{"formula": "La2Pt4InSi3", "sg": "P-4m2", "case": "+1% biaxial strain in the (001) plane", "xc": "MACE-MPA-0 (machine-learned potential)", "mean atomic volume [Å3/atom]": 19.9}
{"formula": "monoclinic Ta2Se3", "sg": "P2_1/m", "case": "+0.5% uniaxial deformation along [100]", "xc": "PET-OMAD-S (machine-learned potential)", "mean atomic volume [Å3/atom]": 19.4}
{"formula": "orthorhombic SrPd5Ge2", "sg": "Immm", "case": "pressurized to 3 GPa", "xc": "MACE-MPA-0 (machine-learned potential)", "mean atomic volume [Å3/atom]": 17.9}
{"formula": "orthorhombic Ti6CdSn", "sg": "Pmm2", "xc": "r²SCAN", "mean atomic volume [Å3/atom]": 17.9}
{"formula": "monoclinic FeAu3Cu", "sg": "C2/c", "xc": "GGA-PBEsol", "mean atomic volume [Å3/atom]": 15.0}
{"formula": "tetragonal PdCu4", "sg": "P4_2/m", "case": "+1.2% isotropic strain within the (001) plane", "experiment": "unstrained PdCu4 (P42/m): volume 12.44 Å³/atom (diffraction)", "xc": "r²SCAN", "mean atomic volume [Å3/atom]": 12.3}
{"formula": "orthorhombic KCO2H", "sg": "Cmcm", "case": "+1% isotropic strain within the (100) plane", "xc": "PET-OMat-S (machine-learned potential)", "mean atomic volume [Å3/atom]": 15.0}
{"formula": "CuPt-ordered GaP0.5As0.5", "case": "pressurized to 1.5 GPa", "xc": "LDA", "mean atomic volume [Å3/atom]": 20.6}
{"formula": "rutile MnF2", "sg": "P4_2/mnm", "experiment": "volume 13.11 Å³/atom (diffraction)", "xc": "GGA-PBEsol", "mean atomic volume [Å3/atom]": 13.1}
{"formula": "orthorhombic BaCu2SiSe4", "sg": "I222", "case": "-0.8% uniaxial deformation along [100]", "xc": "GGA-PBEsol", "mean atomic volume [Å3/atom]": 24.2}
{"formula": "CsGaCl3", "sg": "Fm-3m", "xc": "LDA", "mean atomic volume [Å3/atom]": 26.3}
{"formula": "rhombohedral MgZn4SeTe4", "sg": "R3m", "xc": "PET-OMat-S+D3(BJ) (machine-learned potential)", "mean atomic volume [Å3/atom]": 28.0}
{"formula": "orthorhombic PbMgS2", "sg": "Pmmn", "xc": "HSE06", "mean atomic volume [Å3/atom]": 23.0}
{"formula": "tetragonal CuAgSb2N4", "sg": "I-4", "xc": "MACE-MPA-0 (machine-learned potential)", "mean atomic volume [Å3/atom]": 14.8}
{"formula": "NbTe4", "sg": "P4/mcc", "case": "-1.5% biaxial strain in the (100) plane", "experiment": "unstrained NbTe4 (P4/mcc): volume 27.67 Å³/atom (diffraction)", "xc": "r²SCAN", "mean atomic volume [Å3/atom]": 29.5}
{"formula": "orthorhombic Mn4C3O", "sg": "Cmmm", "xc": "r²SCAN", "mean atomic volume [Å3/atom]": 9.1}
{"formula": "orthorhombic DyPd5Ge2", "sg": "Immm", "xc": "GGA-PBEsol", "mean atomic volume [Å3/atom]": 16.7}
{"formula": "monoclinic Ca3V2O8", "sg": "C2/m", "case": "-0.75% uniaxial deformation along [010]", "xc": "PET-OMat-S (machine-learned potential)", "mean atomic volume [Å3/atom]": 13.7}
{"formula": "hexagonal Zr4PbC2Se", "sg": "P-6m2", "xc": "HSE06", "mean atomic volume [Å3/atom]": 17.3}
{"formula": "trigonal Ti9Al3CN2", "sg": "P-3m1", "xc": "MACE-MPA-0 (machine-learned potential)", "mean atomic volume [Å3/atom]": 14.2}
{"formula": "trigonal CdBe7S5Se3", "sg": "P3m1", "xc": "r²SCAN", "mean atomic volume [Å3/atom]": 16.7}
{"formula": "cubic KRbNaHoF6", "sg": "F-43m", "xc": "GGA-PBEsol", "mean atomic volume [Å3/atom]": 17.0}
{"formula": "tetragonal ScPt6Ag", "sg": "P4/mmm", "case": "-0.8% isotropic strain within the (001) plane", "xc": "LDA", "mean atomic volume [Å3/atom]": 14.9}
{"formula": "monoclinic Ca4Ni4Al", "sg": "C2/m", "xc": "r²SCAN", "mean atomic volume [Å3/atom]": 20.4}
{"formula": "orthorhombic Sn3GeSi2", "sg": "C222_1", "xc": "HSE06", "mean atomic volume [Å3/atom]": 27.6}
{"formula": "CaMgO4", "sg": "P21/c", "xc": "GGA-PBEsol", "mean atomic volume [Å3/atom]": 11.0}
{"formula": "monoclinic Zr8Ir5RhCo2", "sg": "Cm", "xc": "r²SCAN", "mean atomic volume [Å3/atom]": 17.8}
{"formula": "trigonal WCrSi3C5", "sg": "P3m1", "xc": "PET-OMat-S (machine-learned potential)", "mean atomic volume [Å3/atom]": 11.2}
{"formula": "monoclinic Cr3Pb3STe5", "sg": "Cm", "xc": "PET-OMat-S (machine-learned potential)", "mean atomic volume [Å3/atom]": 28.5}
{"formula": "rhombohedral HgZn6Se7", "sg": "R3m", "xc": "r²SCAN", "mean atomic volume [Å3/atom]": 23.6}
{"formula": "MoPO5", "sg": "C2/c", "case": "at 6 GPa", "experiment": "MoPO5 (Cc) at ambient pressure: volume 12.23 Å³/atom (300 K, diffraction)", "xc": "r²SCAN", "mean atomic volume [Å3/atom]": 11.3}
{"formula": "cubic CaTiIrGa", "sg": "F-43m", "xc": "HSE06", "mean atomic volume [Å3/atom]": 16.5}